Calculated properties

Compound  Space group  System  Theory  Volume [Å³ per atom]  lab value
Ba2CaZnO4  Cmmm  -  LDA  16.7  -
Cu5Sn  C2/m, no. 12  -  PET-OMAD-S (machine-learned potential)  13.0  -
MgBi2Te4  R-3m, no. 166  -  optB86b-vdW  32.3  -
InMnSn  P4/nmm  -  HSE12s  24.1  -
Mo2N (dimolybdenum nitride)  R-3m, no. 166  at 8 GPa  PBEsol  11.5  Mo2N (I41/amd) at ambient pressure: volume = 11.76 Å³/atom (diffraction)
PdPbF6  R-3m, no. 166  -  PBEsol  13.3  -
BaMg2AgZn  I4mm  -  PBEsol  25.4  -
B4AsP3  Cm, no. 8  -  PET-OMAD-S (machine-learned potential)  12.1  -
IrPt5  C2/m  -  LDA  14.6  -
TaPd5  Cmmm  +0.8% biaxial strain in the (010) plane  r2SCAN  15.3  -
Sr2CaO3  P-3m1, no. 164  -0.5% equibiaxial strain in (0001)  r2SCAN  16.0  -
HfZrSnTe6  P3m1, no. 156  -  LDA  28.5  -